r2SCAN+U gives monoclinic Cs4Ni2Ti2O9 (#5) a largest atomic moment of 1.82 μB, a magnetisation of 0.00 T and a lead of parallel spins over the best other order of -223 meV per magnetic atom. r2SCAN+U predicts that Ni3MnO4 (Pm-3m) has a largest atomic moment of 4.16 μB, a magnetisation of 0.00 T and a lead of parallel spins over the best other order of -84 meV per magnetic atom. hybrid DFT (HSE06) predicts that orthorhombic MnFeO4 (#74) has a largest atomic moment of 2.63 μB, a magnetisation of 0.00 T and a lead of parallel spins over the best other order of -6 meV per magnetic atom. r2SCAN+U gives NaCrVO4 (Cmc21) a largest atomic moment of 2.35 μB, a magnetisation of 0.00 T and a lead of parallel spins over the best other order of -27 meV per magnetic atom. DFT (r2SCAN) predicts that SrFeSi (P4/nmm) has a largest atomic moment of 2.68 μB, a magnetisation of 0.00 T, a size of the spin polarisation at Fermi level of 0.0 % and a lead of parallel spins over the best other order of -58 meV per magnetic atom. DFT-PBE predicts that cubic CeIr3B (#221) has a largest atomic moment of 0.24 μB, a magnetisation of 0.03 T, a size of the spin polarisation at Fermi level of 64 % and a lead of parallel spins over the best other order of 2 meV per magnetic atom. r2SCAN+rVV10 gives monoclinic MoSeCl3 (#15) a largest atomic moment of 0.91 μB, a magnetisation of 0.00 T and a lead of parallel spins over the best other order of -32 meV per magnetic atom. r2SCAN+U predicts that tetragonal K2MnPdCl6 (#87) has a largest atomic moment of 4.38 μB, a magnetisation of 0.00 T and a lead of parallel spins over the best other order of -6 meV per magnetic atom. DFT-PBEsol gives monoclinic Cs3CuCoO5 (#12) a largest atomic moment of 1.71 μB, a magnetisation of 0.00 T and a lead of parallel spins over the best other order of -3 meV per magnetic atom. DFT (r2SCAN) predicts that Eu2HF3 (P4/nmm) (remark: the magnetic order is undecided) has a largest atomic moment of 6.74 μB, a magnetisation of 1.70 T, a size of the spin polarisation at Fermi level of 100 % and a lead of parallel spins over the best other order of 0.0 meV per magnetic atom. DFT-PBE gives cubic Sr2CrNbO6 (#225) a largest atomic moment of 2.19 μB, a magnetisation of 0.00 T and a lead of parallel spins over the best other order of -72 meV per magnetic atom. r2SCAN+U gives monoclinic MnWO4 (manganese tungsten oxide) (#5) a largest atomic moment of 4.13 μB, a magnetisation of 0.00 T and a lead of parallel spins over the best other order of -2 meV per magnetic atom. Experimentally, MnWO4 (P2/c) has an ordered moment of 4.6 μB (for Mn, at a low temperature, by neutron powder diffraction, on a polycrystal).